DFT results

| formula | space group | system | measured | theory | remark | result |
|---|---|---|---|---|---|---|
| Co3 Ni3 S3 Sn4 Te1 | No. 8 | -2.4% [010] uniaxial strain | - | PBEsol | - | density of states within about 0.4 eV of the Fermi energy 0.646 states/eV per atom; elastic strain energy 3.577 meV atom⁻¹; uniaxial normal stress (compression negative) -3.129 GPa |
| Cr1 Fe1 Ni2 | No. 47 | (001) in-plane biaxial strain of +0.8% | - | MEAM (force field) | - | elastic strain energy 1.333 meV atom⁻¹; average in-plane normal stress (+ tensile, − compressive) 2.306 GPa |
| Al1 Co3 | No. 187 | - | - | PBE | - | net magnetization 1.01 μB per atom |
| Ba2 O6 Sn1 Ti1 | No. 25 | - | - | PBE | - | volume 14.0 A^3/atom |
| silicon dioxide | No. 33 | - | SiO2 (P42/mnm): optical gap = 8.75 eV (single crystal, 290 K, optical absorption threshold) | HSE06@PBE | - | calculated direct band gap 7.527 eV |
| MgZnO2 | P-1 | - | - | WC | doubtful: it includes the strain energy of another functional's geometry | total-energy difference E − E(ordered C2/m) 0.839 meV atom⁻¹ |
| Al1 Be2 Hf2 Sb1 | No. 187 | (0001) in-plane biaxial strain of -1.6% | - | LDA | - | ε$_{zz}$ (z normal to the (0001) plane) 1.384 % |
| W3MoSe4Te4 | Pm | -1.2% uniaxial strain along [100] | - | LDA | doubtful | hole effective mass (harmonic mean over directions) 1.259 m_e |
| C1 N7 Ti8 | No. 65 | - | - | r2SCAN | - | unit-cell parameter a 6.010 Å; lattice parameter b 12.03 Å; length of lattice vector c 4.250 Å; ρ 5.330 g/cm³; mean nearest-neighbor separation 2.117 Å; minimum first-shell distance around Ti 2.107 Å |
| indium(II) sulfide | No. 194 | - | InS (Pnnm): formation enthalpy = -33 kcal/mol (298 K) | SCAN | doubtful: it includes the strain energy of another functional's geometry | heat of formation -0.69 eV per atom |
| Ba2 O6 Ti1 Zr1 | No. 123 | initial structure: P4/mmm | - | r2SCAN | doubtful: it includes the strain energy of another functional's geometry | heat of formation -3.51 eV per atom |
| Cu1 Zr2 | No. 12 | (010) in-plane biaxial strain of -3.6% | unstrained Cu1 Zr2 (I4/mmm): volume = 19.33 Å³/atom (diffraction) | EAM (force field) | doubtful: it relaxed to a cell whose proportions differ from the given one's by over 8% | volume 18.9 A^3/atom |
| Co2 Ge1 Ni2 Si3 | No. 6 | -1.5% biaxial (001) strain at constant perpendicular cell length | - | vdW-DF | - | density of states within about 0.2 eV of the Fermi energy 0.402 states/eV per atom; elastic strain energy 6.459 meV atom⁻¹; average in-plane normal stress (+ tensile, − compressive) -5.545 GPa |
| Nb1 S1 Se1 | No. 186 | under an applied pressure of 1 GPa | - | rev-vdW-DF2 | - | density of states within about 0.2 eV of the Fermi energy 0.955 states/eV per atom |
| paraelectric CDP | - | -3% [001] uniaxial strain | CsH2PO4 (P21/m): a = 7.912, b = 6.383, c = 4.882 Å (295 K, on the paper's own axes); unstrained CsH2PO4 (P21/m): density = 3.304 g/cm³ (298 K) | r2SCAN | - | unit-cell parameter a 4.929 Å; lattice parameter b 6.365 Å; length of lattice vector c 7.645 Å; ρ 3.328 g/cm³; mean nearest-neighbor separation 1.461 Å; minimum first-shell distance around P 1.502 Å |
| Ge3 Si2 Sn1 | No. 119 | (001) in-plane biaxial strain of +1% | - | GFN1-xTB (tight binding) | - | frequency of the lowest Γ-point optical mode (negative values denote imaginary frequencies) 47.80 1/cm |
| Ba2Ge2Se3Te3 | Cm | - | - | PET-OMat-S (machine-learned potential) | without LO-TO splitting | highest Γ-point phonon frequency 228 1/cm |
| α-SnO | P4/nmm | - | - | PBE+D3(BJ) | - | density of states within about 0.4 eV of the Fermi energy 0.046 states/eV per atom; E − E(Cmc21) -123.3 meV atom⁻¹ |
| CdMnTe2 | Cm | - | - | PBE | - | heat of formation -0.47 eV per atom |
| C1 O4 Si1 | No. 44 | - | - | HSEsol | - | calculated E$_{gap}$ 7.33 eV |
| Cs2 Hg1 Te2 | No. 55 | cell parameters taken from Cs$_{2}$HgSe$_{2}$ | - | PBE | doubtful | hole effective mass (harmonic mean over directions) 1.297 m_e |
| magnesium germanium nitride | No. 166 | (0001) in-plane biaxial strain of +1% | MgGeN2 (Pna21): band gap = 4.28 eV (film, optical transmittance) | HSE06@PBE | - | calculated E$_{gap}$ 3.51 eV |
| Sb2 Si1 Zn1 | No. 160 | - | - | PBE | - | heat of formation 0.09 eV per atom |
| Mo1 N2 Ti1 | No. 187 | cell parameters taken from ZrTiN$_{2}$ | - | r2SCAN | - | density of states within about 0.2 eV of the Fermi energy 0.703 states/eV per atom; average electron speed at the Fermi level 2.909 10⁵ m/s |
| CaCu5-type lanthanum pentanickel | - | (0001) in-plane biaxial strain of +1% | - | r2SCAN | - | density of states within about 0.2 eV of the Fermi energy 0.699 states/eV per atom; spin polarization P close to the Fermi level -55.75 %; max. atomic spin moment m$_{s}$ 0.431 Bohr magnetons |
| Hf1 S1 Se3 V1 | No. 156 | FM state | - | r2SCAN | - | density of states within about 0.4 eV of the Fermi energy 0.348 states/eV per atom; spin polarization P close to the Fermi level 72.72 %; max. atomic spin moment m$_{s}$ 1.384 Bohr magnetons |
| O5 Sn1 W1 | No. 31 | - | - | r2SCAN | - | volume 14.1 A^3/atom |
| Co1 Pt2 Si6 | No. 164 | - | - | PBE | - | heat of formation -0.40 eV per atom |
| Co5 Ni1 Ru1 | No. 8 | - | - | PBE | - | volume 11.4 A^3/atom |
| O4 Sb2 Sn1 | No. 166 | under an applied pressure of 1 GPa | - | PBE+D3(BJ) | - | unit-cell parameter a 3.529 Å; length of lattice vector c 30.50 Å; ρ 6.455 g/cm³; mean nearest-neighbor separation 2.330 Å; minimum first-shell distance around O 2.213 Å; longest O–neighbour distance in the first coordination sphere 2.584 Å |
| I6 Pb1 Tl4 | No. 55 | - | volume = 39.36 Å³/atom (diffraction) | MACE-MPA-0 (machine-learned potential) | - | volume 42.9 A^3/atom |
| 1T-PtSe2 | P-3m1 | - | - | rev-vdW-DF2 | without LO-TO splitting | highest Γ-point phonon frequency 220 1/cm |